DFT results

PET-MAD-S 1.6 (machine-learned potential) run on NaCl-type NaBr finished: volume = 26.3 Å³/atom [measured: volume 26.65 Å³/atom (305 K, diffraction)]
PET-OMAD-S+D3(BJ) (machine-learned potential) run on trigonal In2AlN3 [No. 164], +4.5% shear, axes [0001] and [11-20] finished: energy relative to the unstrained cell = 8.358 meV/atom, shear stress = 5.369 GPa
RPBE run on tetragonal BeZnS2 [No. 115] finished: hole mass (harmonic mean over directions) = 0.466 m_e
DFT-PBEsol run on B2 RuAl [No. 221] finished: electron-phonon coupling constant λ = 0.369, electrons' mean free path at 300 K = 8.794 nm
DFT-PBEsol run on tetragonal ZrO2, ε_[110] = +2%, uniaxial (remark: doubtful) finished: hole mass (harmonic mean over directions) = 1.384 m_e
DFT-PBEsol run on SiC [P3m1], -1.5% biaxial strain in the (0001) plane finished: shear modulus (Hill average) = 170.7 GPa, Young's modulus (Hill average) = 409.8 GPa, elastic constant C11 = 521.0 GPa, elastic constant C12 = 112.2 GPa, elastic constant C13 = 64.95 GPa [measured: SiC (phase not stated): shear modulus 183 GPa (ceramic, pressureless sintered, density 3163 kg/m3); unstrained SiC (phase not stated): Young's modulus 430 GPa (bulk value)]
DFT-PBEsol run on dolomite CaMgC2O6 [No. 148], under biaxial strain of -3% in the (0001) plane (remark: doubtful) finished: electron effective mass = 1.73 m_e
DFT-PBEsol run on trigonal Ca3CdHg2 [No. 164] finished: density of states within about 0.4 eV of the Fermi level = 0.614 states/eV per atom, energy of mixing from CaHg and CaCd in the Pm-3m structure = -0.509 meV/atom, shear modulus (Hill average) = 23.18 GPa, Young's modulus (Hill average) = 58.34 GPa, highest zone-centre vibration of the computed cell = 173.4 cm⁻¹, Poisson's ratio (Hill average) = 0.259
PET-OMAD-S (machine-learned potential) run on rhombohedral YTlS2 [No. 166] finished: shear modulus (Hill average) = 27.66 GPa, Young's modulus (Hill average) = 70.08 GPa, elastic constant C11 = 88.50 GPa, elastic constant C12 = 26.66 GPa, elastic constant C13 = 32.96 GPa, elastic constant C33 = 88.67 GPa
WC run on zinc-blende GaAs [F-43m] finished: volume = 23.2 Å³/atom [measured: volume 22.59 Å³/atom (diffraction)]
LAK run on cubic Rb2NiF6 [No. 225] finished: volume = 16.1 Å³/atom [measured: volume 16.83 Å³/atom (diffraction)]
DFT-PBE run on Ti [Fm-3m], +1.6% biaxial strain in the (111) plane, other dimensions held finished: density of states within about 0.2 eV of the Fermi level = 1.790 states/eV per atom, mean Fermi velocity = 3.229 10⁵ m/s, Drude plasma energy (mean over directions) = 5.529 eV, Drude plasma energy (in the basal plane) = 5.545 eV, Drude plasma energy (along c) = 5.496 eV, resistivity times mean free path, ρλ (mean over directions) = 5.740 10⁻¹⁶ Ω m² [measured: unstrained Ti (P63/mmc): plasma energy 2.52 eV (Drude fit by eye to infrared optical constants)]
DFT-r2SCAN run on BaLi5 [P6/mmm] finished: bulk modulus = 12 GPa
DFT-r2SCAN run on cubic ZrCoAs [No. 216] finished: calculated smallest direct gap = 2.155 eV
DFT-PBEsol run on epsilon-TiH2 [No. 139], pressurized to 12 GPa finished: elastic Debye temperature = 544.3 K
GW (G0W0@PBE) run on B1 SrS, pressurized to 6 GPa finished: calculated band gap = 3.58 eV [measured: SrS (rock salt, Fm-3m) at ambient pressure: band gap 4.3 eV (indirect)]
DFT-PBEsol run on Ru3Ag [P4/mmm] finished: lowest optical phonon at the zone centre (negative if imaginary) = 112.7 cm⁻¹
DFT-PBEsol run on cubic Mo [No. 229], +1.5% shear, axes [110] and [001] finished: density of states within about 0.2 eV of the Fermi level = 0.612 states/eV per atom, mean Fermi velocity = 8.088 10⁵ m/s, Drude plasma energy (mean over directions) = 8.873 eV, resistivity times mean free path, ρλ (mean over directions) = 5.825 10⁻¹⁶ Ω m², energy relative to the unstrained cell = 1.323 meV/atom, shear stress = 1.711 GPa [measured: Mo (Im-3m): product of resistivity and mean free path 6.2 10⁻¹⁶ Ω m² (film, 295 K, by Fuchs' model, Fuchs-Sondheimer fit of resistivity against thickness); unstrained Mo (Im-3m): plasma energy 7.46 eV (Drude fit by eye to infrared optical constants)]
PET-OMAD-S (machine-learned potential) run on orthorhombic TiPtSi [No. 62] finished: bulk modulus = 187 GPa
DFT-PBEsol run on tetragonal Ga2AlAs3 [No. 119] finished: longitudinal speed of sound in a polycrystal = 5.148 km/s, transverse speed of sound in a polycrystal = 2.967 km/s, elastic Debye temperature = 345.9 K
DFT-PBEsol run on GaAl2PAs2 [I-4m2] finished: bulk modulus = 76 GPa
DFT-PBEsol run on tetragonal Cd2ZnSeTe2 [No. 119] finished: calculated smallest direct gap = 0.549 eV
DFT-PBEsol run on NaCl-type SnSb finished: density of states within about 0.2 eV of the Fermi level = 0.440 states/eV per atom, mean Fermi velocity = 13.62 10⁵ m/s, shear modulus (Hill average) = 28.77 GPa, Young's modulus (Hill average) = 74.37 GPa, elastic constant C11 = 143.0 GPa, elastic constant C12 = 18.03 GPa
DFT-PBE run on trigonal TiSiC2 [No. 156] (remark: doubtful) finished: electron effective mass = 0.29 m_e
SCAN run on tetragonal K2PdBr4 [No. 123] finished: volume = 33.4 Å³/atom [measured: volume 33.79 Å³/atom (diffraction)]
DFT-r2SCAN run on tetragonal NiIr3 [No. 123] finished: elastic constant C13 = 243.8 GPa, elastic constant C33 = 453.7 GPa, elastic constant C44 = 239.4 GPa, Drude plasma energy (mean over directions) = 7.753 eV, Drude plasma energy (in the basal plane) = 7.989 eV, Drude plasma energy (along c) = 7.258 eV
PBE0 run on cubic AlB3As4 [No. 215] finished: calculated band gap = 2.26 eV
DFT-HSE06 run on trigonal ordered AlP0.5As0.5 [No. 156], +3.6% biaxial strain in (0001), no Poisson relaxation finished: calculated smallest direct gap = 2.196 eV
PET-OMat-S (machine-learned potential) run on C15 HfZn2 [Fd-3m] finished: volume = 16.5 Å³/atom [measured: volume 16.34 Å³/atom (diffraction)]
DFT-PBE run on B1 BaSe finished: bulk modulus = 36 GPa [measured: bulk modulus 41.5 GPa]
DFT-PBE run on zinc-blende GaP, +1.5% biaxial strain in (001), no Poisson relaxation finished: hole mass (harmonic mean over directions) = 0.199 m_e [measured: unstrained GaP (F-43m): hole mass 0.5 m_e (298 K)]
DFT-PBEsol run on zinc-blende Si0.5Ge0.5 finished: volume = 21.5 Å³/atom